Task: estimate the DFT-PBEsol result for CsGa7 in R-3m (+2% uniaxial strain along [0001], other dimensions held).
Answer: electronic DOS in a window of about ±0.4 eV centered on the Fermi energy 0.212 states/eV per atom, E_strain 1.907 meV per atom and tension-positive uniaxial stress 1.604 GPa

Task: estimate the DFT-PBE result for ordered YRe₂Si₀.₅Ge₀.₅C in Amm2 ((001) plane strained biaxially by +2.4%, remaining dimensions unchanged).
Answer: electronic DOS in a window of about ±0.2 eV centered on the Fermi energy 0.544 states/eV per atom, E_strain 22.07 meV per atom and ⟨σ_∥⟩ (tension positive) 9.216 GPa

Q: What does HSE03 give for ordered Hf₀.₂₅Zr₀.₅Ti₀.₂₅O₂ in Pm (+3.6% strain applied along the [100] axis)?
A: The calculated VBM–CBM gap is 4.57 eV.

Q: What does DFT-PBE give for ordered NaTa₀.₅Nb₀.₅O₃ in P4/mmm?
A: The cell volume per atom is 12.6 A^3/atom.

Task: estimate the DFT-PBE result for NiPtGe₂ in Pmn2₁.
Answer: electronic DOS in a window of about ±0.2 eV centered on the Fermi energy 0.300 states/eV per atom

Task: estimate the HSE06@PBE result for InAgRbCsCl₆ in F-43m.
Answer: calculated VBM–CBM gap 2.24 eV

Q: What does DFT-PBE give for ZrO2 in P42/nmc (-0.75% biaxial strain in the (110) plane)?
A: The cell volume per atom is 11.4 A^3/atom.
Measurements on unstrained ZrO2 (P42/nmc) find a volume of 11.13 Å³/atom (diffraction).

Q: What does PBE+U give for V₂CdMg₂O₈ in P2₁/c?
A: The formation energy is -2.50 eV/atom.

Task: estimate the DFT-PBEsol result for TaLaSn₂O₆ in C2/m.
Answer: cell volume per atom 15.3 A^3/atom

Task: estimate the DFT-PBE result for MoTa₂Si₆ in C222 (remark: doubtful: it includes the strain energy of another functional's geometry).
Answer: formation energy -0.45 eV/atom

Q: What does DFT-PBEsol give for MnW2Si in Fm-3m (remark: not the ground state)?
A: The electronic DOS in a window of about ±0.2 eV centered on the Fermi energy is 0.972 states/eV per atom, the mean carrier speed at the Fermi energy is 3.660 10⁵ m/s, the spin polarization near the Fermi level is 42.41 %, the stiffness matrix element C11 is 217.9 GPa, the stiffness matrix element C12 is 289.2 GPa and the stiffness matrix element C44 is 128.6 GPa.

Task: estimate the AM05 result for AuPt₃ in Pm-3m (cell parameters taken from Fe₃Au).
Answer: VRH Poisson's ratio 0.386, v_L (polycrystal) 5.929 km s⁻¹, shear sound speed (polycrystalline) 2.554 km s⁻¹ and Debye temperature from elastic wave velocities 367.6 K

Task: estimate the DFT-PBE result for NbFePb₂O₆ in P4/mmm.
Answer: electronic DOS in a window of about ±0.2 eV centered on the Fermi energy 0.268 states/eV per atom, spin polarization near the Fermi level -48.62 % and maximum local spin moment 3.479 μB
Measurements on PbFe0.5Nb0.5O3 (alloy, rhombohedral perovskite, R3) find an ordered moment of 2.55 μB (polycrystal, for Fe, 4.2 K, neutron diffraction).

Task: estimate the DFT-PBEsol result for Ni₃Ru₃ZrSc in P-4m2 (-0.8% strain applied along the [110] axis).
Answer: mean transverse normal strain 0.256 %

Task: estimate the DFT-PBEsol result for WMg₃O₆ in R-3.
Answer: calculated minimum direct energy gap 3.370 eV

Q: What does DFT-PBE give for NiCuDySb₂ in P4/nmm?
A: The cell volume per atom is 20.2 A^3/atom.

Q: What does DFT-PBE give for BaTeO₄ in F-43m?
A: The m_e* is 0.37 m_e.

Q: What does DFT (LDA) give for ordered Mg₀.₅Zn₀.₅Se in P3m1 (ε_biax = -0.8% in the (0001) plane)?
A: The calculated minimum direct energy gap is 1.477 eV.

Q: What does HSE06@PBE give for alpha-quartz SiO2 in P3221 (-1.2% uniaxial strain along [0001])?
A: The calculated minimum direct energy gap is 7.861 eV.
Measurements on unstrained SiO2 (P42/mnm) find an optical gap of 8.75 eV (single crystal, 290 K, optical absorption threshold).

Q: What does DFT-PBEsol give for PtHfSi₂ in Pmn2₁?
A: The calculated VBM–CBM gap is 0.00 eV.

Q: What does DFT-PBE give for Ag₂Na in Fd-3m?
A: The cell volume per atom is 21.5 A^3/atom.
Experiment gives it a volume of 20.72 Å³/atom (diffraction).

Task: estimate the DFT-PBEsol result for MnSe in P6₃/mmc (remark: without LO-TO splitting).
Answer: ω_max(Γ) 194 cm^-1

Task: estimate the rigid-ion Morse (force field) result for delafossite ScCuO₂ in R-3m.
Answer: cell volume per atom 12.7 A^3/atom
As measured, ScCuO2 (R-3m) has a volume of 12.75 Å³/atom (diffraction).

Task: estimate the DFT (LDA) result for MgGeN₂ in R3m (remark: doubtful).
Answer: orientationally averaged effective hole mass (harmonic average) 0.467 m_e